DFT results

When triclinic Al2HgSeTe3 (P1) is calculated with DFT (r2SCAN) (remark: doubtful), the electron band mass is 0.21 m0.
When orthorhombic Ga5N4Sb (Imm2) is calculated with r2SCAN+SOC, the density of states within about 0.2 eV of the Fermi energy is 0.101 states/eV per atom.
We ran MS1 on Cr3Si-type RhNb3 (+2% biaxial strain in the (111) plane, other dimensions held) and found that its density of states within about 0.2 eV of the Fermi energy is 0.670 states/eV per atom, its strain energy is 17.81 meV per atom and its ⟨σ∥⟩ (tension positive) is 8.667 GPa.
When Sn2HfGeN4 (Cm) is calculated with DFT (r2SCAN) (remark: doubtful: two programs disagree under PBEsol), the heat of formation is -0.4 eV per atom.
When monoclinic Co6VTiSc4 (C2/m) is calculated with DFT (PBEsol), the volume is 14 Å^3/atom.
We ran SevenNet-0 (machine-learned potential) on rhombohedral LiCa2O2Br (R-3m) and found that its volume is 19 Å^3/atom.
When rhombohedral AgBr3 (R-3m) is calculated with GFN1-xTB (tight binding), the volume is 31 Å^3/atom.
When orthorhombic Ag2MgSiSe4 (Pmn21) is calculated with DFT (r2SCAN), the heat of formation is -0.6 eV per atom.
We ran DFT-LDA on Y3GaSe2 (Immm) (+2% biaxial strain in the (001) plane) and found that its density of states within about 0.2 eV of the Fermi energy is 0.272 states/eV per atom.
We ran PET-OMat-S (machine-learned potential) on BaCa3BiTe2Br (Immm) and found that its volume is 36 Å^3/atom.
When monoclinic NbBiCa2O6 (C2/m) is calculated with MACE-MPA-0 (machine-learned potential) (remark: without LO-TO splitting), the ω_max(Γ) is 691 cm⁻¹.
We ran DFT (r2SCAN) on BaAu2O4 (I41/a) (+1.2% uniaxial strain along [001]) and found that its frequency of the lowest Γ-point optical mode (negative values denote imaginary frequencies) is 87.53 cm⁻¹, its direction-averaged optical dielectric constant is 5.902 and its long-wavelength index of refraction (isotropic average) is 2.429.
We ran r2SCAN+D3(BJ) on monoclinic PtHfS3Se (Cm) and found that its frequency of the lowest Γ-point optical mode (negative values denote imaginary frequencies) is 24.76 cm⁻¹.
We ran PET-OMAD-S (machine-learned potential) on RbMgSbCl6 (P312) and found that its GH is 5.60 GPa, its E_VRH is 14.99 GPa, its elastic modulus C11 is 29.94 GPa, its elastic modulus C12 is 17.79 GPa, its elastic modulus C13 is 10.75 GPa and its elastic modulus C33 is 14.66 GPa.
When 4H-Au (P63/mmc) is calculated with DFT (r2SCAN) (remark: without LO-TO splitting), the ω_max(Γ) is 143 cm⁻¹.
We ran DFT (PBEsol) on orthorhombic ordered ScP0.25Sb0.75 (Cmmm) and found that its lattice parameter a is 8.075 angstrom, its unit cell dimension b is 11.34 angstrom, its c-axis lattice parameter is 3.978 angstrom, its crystallographic density Dx is 5.253 g/cc and its mean distance to the closest neighbouring atom is 2.771 angstrom.
We ran DFT (r2SCAN) on hexagonal Zn2AuAgZr2 (P-6m2) (at 2.5 GPa) and found that its density of states within about 0.2 eV of the Fermi energy is 0.529 states/eV per atom.
We ran DD-PBE0 on hexagonal YHBrI (P63mc) and found that its theoretical direct gap Eg,dir is 4.723 eV.
We ran HSEsol on orthorhombic PtCo (Pmma) and found that its density of states within about 0.2 eV of the Fermi energy is 0.385 states/eV per atom, its spin polarisation near the Fermi level is -43.81 % and its highest spin magnetic moment among all atomic sites is 2.413 μ_B. Measurements on PtCo (P4/mmm) find an ordered moment of 1.7 μB (powder, for Co, neutron diffraction).
When InAl3N3P (Amm2) (on the lattice of GaAl3N3P) is calculated with DFT (r2SCAN), the density of states within about 0.2 eV of the Fermi energy is 0.070 states/eV per atom.
We ran DFT-LDA on WZrS2Se2 (P3m1) (+0.8% biaxial strain in the (0001) plane) and found that its density of states within about 0.2 eV of the Fermi energy is 0.299 states/eV per atom.
We ran SCAN on orthorhombic ScMgNO (Pmma) (remark: doubtful: it includes the strain energy of another functional's geometry) and found that its heat of formation is -2.5 eV per atom.
When hexagonal diamond silicon (-1% uniaxial strain along [0001]) is calculated with DFT-LDA, the theoretical electronic band gap is 0.2 eV. As measured, unstrained Si (4-layer polytype, P63/mmc) has a band gap of 1.2 eV (optical transmission).
We ran DFT-LDA on cubic AlRhRuHf (F-43m) and found that its frequency of the lowest Γ-point optical mode (negative values denote imaginary frequencies) is 184.9 cm⁻¹.
When orthorhombic RhAgF4 (Cmmm) is calculated with PBEsol+DMFT, the largest long-lived d-shell local moment in the paramagnetic state is 0.014 μ_B and the largest instantaneous d-shell magnetic moment is 0.803 μ_B.
We ran DFT (r2SCAN) on tetragonal ordered Cs0.5K0.5NaSe (P4mm) (on the lattice of CsKNa2S2) and found that its mean distance to the closest neighbouring atom is 3.025 angstrom and its Se-site bond length averaged over the 4 nearest neighbours is 2.840 angstrom.
When scheelite-type ScVO4 (I41/a) (-0.75% biaxial strain in the (001) plane) is calculated with hybrid DFT (HSE06), the theoretical electronic band gap is 4.0 eV. Experiment gives unstrained ScVO4 (I41/amd) an optical gap of 3.49 eV (77 K, lowest band of the luminescence excitation spectrum).
We ran DFT (PBEsol) on hexagonal Ni6GeSi2 (P-6) and found that its elastic modulus C33 is 200.2 GPa, its elastic modulus C44 is 105.4 GPa, its Poisson's ratio νH in the Hill approximation is 0.346, its polycrystalline longitudinal sound velocity is 6.102 km s⁻¹, its transverse sound velocity vt of the polycrystalline aggregate is 2.960 km s⁻¹ and its Debye temperature (elastic) is 445.7 K.
We ran DFT (PBEsol) on tetragonal Ru5NiTi (P4/mmm) (remark: without LO-TO splitting) and found that its ω_max(Γ) is 305 cm⁻¹.
We ran DFT (PBEsol) on CsK2Rb2F5 (C2/m) (remark: without LO-TO splitting) and found that its ω_max(Γ) is 243 cm⁻¹.
When tetragonal Al3Ga4Ba (P4/mmm) is calculated with PET-OMat-S (machine-learned potential), the volume is 22 Å^3/atom.
We ran DFT (PBEsol) on trigonal ordered HgSe0.25Te0.75 (P3m1) and found that its frequency of the lowest Γ-point optical mode (negative values denote imaginary frequencies) is 17.40 cm⁻¹.